First-principles data

Task: estimate the BLYP+D3(BJ) result for a S-on-N substitution (SN) (site 1 of 2) in beta-Si3N4 (1 in 24).
Answer: calculated largest energy gap near the Fermi level 3.028 eV and calculated highest occupied to lowest unoccupied eigenvalue gap 0.110 eV
As measured, undoped Si3N4 (cubic spinel, Fd-3m) has a band gap of 4.8 eV (powder, soft X-ray absorption and emission spectroscopy).

Task: estimate the PBEsol+U result for cubic TiCaO3.
Answer: K_0 180 GPa
In experiments on TiCaO3 (perovskite, Pnma), the bulk modulus is 177 GPa (isotropic aggregate).

Task: estimate the PBE+D3(BJ) result for the (11-20) surface plane of GaInAsBi (space group P3m1) (8.7 Å film) (remark: doubtful: it includes the strain energy of another functional's geometry).
Answer: γ_surf 0.49 J/m²

Task: estimate the DFT-PBE result for TiCu2MgO4 (space group C2/m) (remark: doubtful).
Answer: mean clamped-ion dielectric constant 7.487

Q: What does DFT-PBE give for SnSiGe2 (space group Pmn2_1) (remark: doubtful: it includes the strain energy of another functional's geometry)?
A: The ΔH_f is 0.07 eV per atom.

Task: estimate the PBE+D3 result for the (11-20) surface plane of wurtzite GaAs (space group P6_3mc) (10.0 Å film) (remark: doubtful: it includes the strain energy of another functional's geometry).
Answer: γ_surf 0.69 J/m²
Experiment gives GaAs (F-43m) a surface energy of 0.76 J/m² (single crystal, (110) face, double cantilever beam).

Q: What does DFT-PBE give for In2CTe (space group R3m)?
A: The lowest zone-center optical phonon frequency (negative if imaginary) is 55.67 cm-1.

Q: What does DFT-PBE give for AlIn3Sb4 (space group Cm)?
A: The mean interatomic distance between indium and its 4 nearest neighbouring atoms is 2.862 Å.

Q: What does DFT-PBE give for Sb substituting for Sn (next to 6 S) in Sn4S7Se (space group R3m) (1 in 8)?
A: The length of lattice vector a is 7.519 Å, the cell parameter along the c axis is 18.30 Å, the doped-site bond distance d_avg, averaged over the 6 nearest neighbours is 2.663 Å and the relative change in volume per atom is 0.395 %.

Q: What does DFT-r2SCAN give for the (11-20) surface plane of Ti4C3N (space group R-3m) (4.5 Å film) (remark: doubtful: it includes the strain energy of another functional's geometry)?
A: The γ_surf is 3.86 J/m².

Q: What does DFT-r2SCAN give for the (1 1 0) surface plane of β-PbLi (12.6 Å film)?
A: The work function φ is 3.82 eV.

Task: estimate the DFT-r2SCAN result for the neutral Pt vacancy (VPt) (4-fold site) in ZnPt3O6 (space group Cmmm) (30-atom cell).
Answer: average displacement of first-nearest-neighbor atoms away from the defect site -0.018 Å and displacement d_max of the most displaced host atom 0.431 Å

Q: What does PBE0@PBE give for a two-dimensional crystal of Sn3SSe5 (space group P31m) (2 layers) (remark: doubtful)?
A: The valence band maximum below the vacuum level is 7.03 eV.

Q: What does r2SCAN+D3(BJ) give for a Ge-on-Al substitution (GeAl) in GaAlIn2Te4 (space group P3m1) (1 in 4) (remark: doubtful: the moment doesn't fit the electron count, so bands are partly filled on this k-mesh)?
A: The calculated highest occupied to lowest unoccupied eigenvalue gap is 0.000 eV.

Task: estimate the DFT-r2SCAN result for a Ga-on-Si substitution (GaSi) (site 2 of 3) in Pd2Pt2GeSi3 (space group Pm) (16.7% Ga).
Answer: length of lattice vector a 5.648 Å, b-axis lattice constant 3.554 Å, cell parameter along the c axis 6.118 Å, doped-site bond distance d_avg, averaged over the 8 nearest neighbours 2.667 Å and relative change in volume per atom 0.439 %

Task: estimate the DFT-r2SCAN result for NbTi2Hf2N5 (space group Imm2) (remark: doubtful: it includes the strain energy of another functional's geometry).
Answer: ΔH_f -1.74 eV per atom

Q: What does DFT-PBE give for the (001) surface of CoNiAl2 (space group P21) (13.7 Å film) (remark: doubtful: it includes the strain energy of another functional's geometry)?
A: The γ_surf is 2.44 J/m².

Q: What does PBE+rVV10L give for the neutral Al vacancy (VAl) in AlCuAg (space group P3m1) (27-atom cell) (remark: doubtful: the k-mesh, or the interpolation on it, may be too coarse)?
A: The D(E) averaged from about 0.4 eV below to about 0.4 eV above E_F is 0.339 states/eV per atom.

Task: estimate the DFT-PBE result for a neutral O vacancy (site 1 of 3) in Al2O3 (space group R3m) (35-atom cell, Al-rich) (remark: doubtful: it includes the strain energy of another functional's geometry).
Answer: formation enthalpy 0.42 eV

Task: estimate the optB88-vdW result for Al3GaSb3As (space group Amm2) (remark: doubtful: it includes the strain energy of another functional's geometry).
Answer: mixing energy relative to GaAl3As4 and GaAl3Sb4 in the Amm2 structure 34.03 meV/atom

Q: What does DFT-PBEsol give for the (001) surface of InSe (space group Pnnm) (4.1 Å film)?
A: The γ_surf is 0.14 J/m².

Q: What does PBEsol+U give for Ni2ZnO4 (space group I41/a)?
A: The magnetic moment per atom is 0.29 μ_B/atom.

Task: estimate the DFT-PBE result for the (0 0 1) surface plane of NiRuSi2 (space group P2_1) (4.6 Å film).
Answer: work function φ 4.54 eV

Q: What does DFT-PBEsol give for the (11-20) surface of InGaPAs (space group R3m) (8.3 Å film)?
A: The calculated band gap is 1.28 eV.